DFT results

According to rev-vdW-DF2, an isolated sheet of FeC₂N₂S₂ (C2/m) (2L) has a total magnetic moment per atom of 0.6 μB per atom.
At the LAK level, WNbVMoO₁₀ (Pmm2) shows a total magnetic moment per atom of 0.0 μB per atom.
According to WC, the (110) facet of beta-NiMn (d_slab = 12.2 Å) has a total magnetic moment per atom of 2.2 μB per atom.
At the DFT (PBEsol) level, the (0001) facet of MnFe₂ (P-3m1) (d_slab = 4.8 Å) shows a total magnetic moment per atom of 1.5 μB per atom.
At the DFT (r2SCAN) level, a thin film exposing the (0001) face of vanadium disilicide (VSi₂) (thickness: approx. 8 Å) shows a total magnetic moment per atom of 0.3 μB per atom.
At the DFT (PBEsol) level, NaLiMnTa₃O₈ (R3m) shows a total magnetic moment per atom of 0.1 μB per atom.
According to DFT (LDA), a thin film exposing the (111) face of nickel (Ni) (thickness ≈ 10 Å, Au substituted for the outermost Ni) has a total magnetic moment per atom of 0.3 μB per atom.
At the DFT (LDA) level, the (100) facet of LaCoSi (P4/nmm) (d_slab = 10.1 Å) shows a total magnetic moment per atom of 0.0 μB per atom.
According to DFT (PBEsol), the (001) surface of Fe2As (P4/nmm) (5.8 Å film) has a total magnetic moment per atom of 1.3 μB per atom.
At the DFT (PBEsol) level, the (101) facet of LaMn₂Si₂ (I4/mmm) (d_slab = 3.7 Å) shows a total magnetic moment per atom of 1.2 μB per atom.
According to HSE03, Cs₃V₂CrF₁₂ (Amm2) has a total magnetic moment per atom of 0.4 μB per atom.
At the DFT (PBE) level, the (110) facet of half-Heusler CePdBi (d_slab = 4.9 Å) shows a total magnetic moment per atom of 0.3 μB per atom.
At the DFT (PBE) level, the (010) facet of MnRuP₂ (Pmc2₁) (d_slab = 18.3 Å) shows a total magnetic moment per atom of 0.1 μB per atom.
According to DFT (PBEsol), the (111) facet of Cu3Au-type MnNi₃ (d_slab = 6.1 Å) has a total magnetic moment per atom of 1.3 μB per atom.
At the DFT (PBEsol) level, BaSrFe4P3Br3 (Amm2) shows a total magnetic moment per atom of 0.8 μB per atom.
According to DFT (PBE), Ti₂TaWCo₈ (P3m1) (remark: doubtful) has a total magnetic moment per atom of 0.4 μB per atom.
At the r²SCAN+rVV10 level, Co₃Al₂Fe (P-3m1) shows a total magnetic moment per atom of 0.9 μB per atom.
According to DFT (r2SCAN), LaAlFe₂O₆ (R32) has a total magnetic moment per atom of 1.0 μB per atom.
At the DFT (PBE) level, MnFeB₂ (Pmc2₁) shows a total magnetic moment per atom of 0.8 μB per atom. As measured, MnFeB2 (alloy, Pnma) has a saturation moment per atom of 0.6816 μB (magnetometry).
At the DFT (LDA) level, Heusler Co₂MnSi shows a total magnetic moment per atom of 1.2 μB per atom. As measured, it has a saturation moment per atom of 1.268 μB (L2_1 full Heusler, 4 K, neutron diffraction).
According to DFT (PBE), the (110) facet of B2 iron monoaluminide (d_slab = 10.1 Å) has a total magnetic moment per atom of 0.6 μB per atom.
At the DFT (PBE) level, Fe₃Co (Cmmm) shows a total magnetic moment per atom of 2.3 μB per atom. As measured, Fe3Co (phase not stated) has a saturation moment per atom of 2.5 μB (approximate peak value of Fe-Co alloys near this composition).
According to vdW-DF-cx, the (111) surface of CuRu3 (Pm-3m) (8.6 Å film) has a total magnetic moment per atom of 0.2 μB per atom.
According to DFT (PBE), the (100) facet of MnVO₄ (Pmn2₁) (d_slab = 4.3 Å) has a total magnetic moment per atom of 0.7 μB per atom.
At the DFT (LDA) level, Mn₂SbPSe₆ (R3) shows a total magnetic moment per atom of 0.8 μB per atom.
At the DFT (PBEsol) level, the (11-20) facet of CsCrS₂ (R-3m) (d_slab = 7.3 Å) shows a total magnetic moment per atom of 0.8 μB per atom.
According to DFT (PBEsol), MnFeNi₂ (I-4m2) has a total magnetic moment per atom of 1.9 μB per atom.
According to DFT (PBEsol), YMnAs2 (P4/nmm) has a total magnetic moment per atom of 0.5 μB per atom.
According to DFT (PBEsol), Hf₂MoWFe₈ (P3m1) (remark: doubtful) has a total magnetic moment per atom of 0.2 μB per atom.
At the WC level, a (100) film of Zr4PtZn (about 11 Å thick ({001} on the underlying tetragonal axes), with Ti for the outermost Zr) shows a total magnetic moment per atom of 0.2 μB per atom.
According to AM05, the (10-10) facet of L11 NiCu (d_slab = 4.3 Å) has a total magnetic moment per atom of 0.2 μB per atom.
At the DFT (PBE) level, the (001) facet of MnFe₆ (C2/m) (d_slab = 5.6 Å) shows a total magnetic moment per atom of 2.4 μB per atom.